Calculated properties

We ran r2SCAN meta-GGA on GaCuRhTi [F-43m, #216] and found that its bulk modulus B_0 is 180 GPa. We ran r2SCAN meta-GGA on AuPt6Fe [P4/mmm, #123] and found that its bulk modulus B_0 is 240 GPa. When TiNb2Te4 [C2/m] is calculated with r2SCAN meta-GGA, the bulk modulus B_0 is 68 GPa. We ran r2SCAN meta-GGA on FeCo3 [P4/nmm] and found that its bulk modulus B_0 is 202 GPa. We ran r2SCAN+rVV10 on C24H20O4PRe [I-4] and found that its bulk modulus B_0 is 14 GPa. When TiIrPtZn [I-4m2] is calculated with r2SCAN meta-GGA, the bulk modulus B_0 is 230 GPa. When RuO4 (ruthenium(VIII) oxide) [P-43n, #218] is calculated with r2SCAN+rVV10, the bulk modulus B_0 is 17 GPa. We ran r2SCAN meta-GGA on Ir8Ti [I4/mmm, #139] and found that its bulk modulus B_0 is 349 GPa. When Co2YP2 [P4/nmm, #129] is calculated with r2SCAN meta-GGA, the bulk modulus B_0 is 166 GPa. We ran r2SCAN meta-GGA on SnSr2 [Pnma, #62] and found that its bulk modulus B_0 is 27 GPa. We ran r2SCAN meta-GGA on ZnBaAs2O7 [P21/c, #14] and found that its bulk modulus B_0 is 59 GPa. We ran r2SCAN meta-GGA on ordered W0.5Mo0.5 [Cmme, #67] and found that its bulk modulus B_0 is 296 GPa. When AuPt3As8 [R-3, #148] is calculated with r2SCAN meta-GGA, the bulk modulus B_0 is 137 GPa. We ran r2SCAN+U on Ni5VO10B2 [Pmc21, #26] and found that its bulk modulus B_0 is 190 GPa. When Ag5MgLa6 [Immm, #71] is calculated with r2SCAN meta-GGA, the bulk modulus B_0 is 50 GPa. When filled skutterudite Os4NdAs12 is calculated with r2SCAN meta-GGA, the bulk modulus B_0 is 145 GPa. When V2Pt3S8 [Pbam, #55] is calculated with r2SCAN meta-GGA, the bulk modulus B_0 is 39 GPa. When Fe3Ni [P2/m] is calculated with r2SCAN meta-GGA, the bulk modulus B_0 is 187 GPa. When Ca4As3 [Pbam, #55] is calculated with r2SCAN+rVV10, the bulk modulus B_0 is 46 GPa. When SnIn3RhBa [Pmma, #51] is calculated with r2SCAN meta-GGA, the bulk modulus B_0 is 48 GPa. We ran r2SCAN meta-GGA on Ga2In6PdO8 [Fm-3m, #225] and found that its bulk modulus B_0 is 139 GPa. When SnNiPd2 [P4/mmm, #123] is calculated with r2SCAN meta-GGA, the bulk modulus B_0 is 172 GPa. We ran r2SCAN meta-GGA on Al3PtY3Si2 [P-62m, #189] and found that its bulk modulus B_0 is 104 GPa. We ran r2SCAN meta-GGA on In4Co2Sc3 [P-6, #174] and found that its bulk modulus B_0 is 83 GPa. We ran r2SCAN meta-GGA on gadolinium aluminate perovskite [Pnma, #62] and found that its bulk modulus B_0 is 203 GPa. As measured, GdAlO3 (Pnma) has a bulk modulus of 191 GPa (orthorhombic perovskite, single crystal, single-crystal XRD). When Pt9YSb2 [P4/mmm, #123] is calculated with r2SCAN meta-GGA, the bulk modulus B_0 is 201 GPa. We ran r2SCAN meta-GGA on RhNiMg4La2 [Amm2, #38] and found that its bulk modulus B_0 is 55 GPa. We ran r2SCAN meta-GGA on SrLa3In2 [Pmm2] and found that its bulk modulus B_0 is 38 GPa. We ran r2SCAN meta-GGA on CaPdAs [P-6m2] and found that its bulk modulus B_0 is 75 GPa. When Ga3Cu3SiSe8 [P-4, #81] is calculated with r2SCAN meta-GGA, the bulk modulus B_0 is 58 GPa. When Al8CoSc2 [P4/mmm, #123] is calculated with r2SCAN meta-GGA, the bulk modulus B_0 is 103 GPa. We ran r2SCAN meta-GGA on PdSrAsO6 [P312, #149] and found that its bulk modulus B_0 is 113 GPa.